Calculated properties

At the revTPSS level, Zr4GaN2S (P-6m2) shows a V/N of 15.4 A^3/atom.
At the r²SCAN+D3(BJ)-ATM level, Sr3Ti2HfO9 (P-3m1) shows a V/N of 12.5 A^3/atom.
According to PET-OMat-S (machine-learned potential), HfIr2Ga (I4/mmm) has a V/N of 15.9 A^3/atom.
According to PBEsol0, cubic TiS2 (Fd-3m) has a V/N of 18.9 A^3/atom. When TiS2 (C2/m) is measured, the volume is 39.12 Å³/atom (diffraction).
According to DFT (PBEsol), Li2SrSnTe2Se2 (Fmm2) has a V/N of 27.2 A^3/atom.
At the revTPSS level, rock-salt scandium monosulfide (Fm-3m) shows a V/N of 17.6 A^3/atom. Experiment gives it a volume of 17.23 Å³/atom (diffraction).
At the DFT (PBEsol) level, NiAgIn4 (P4/mmm) (at 3 GPa) shows a V/N of 20.4 A^3/atom.
At the DFT (PBEsol) level, HgGaAlTeSe3 (P1) shows a V/N of 26.9 A^3/atom.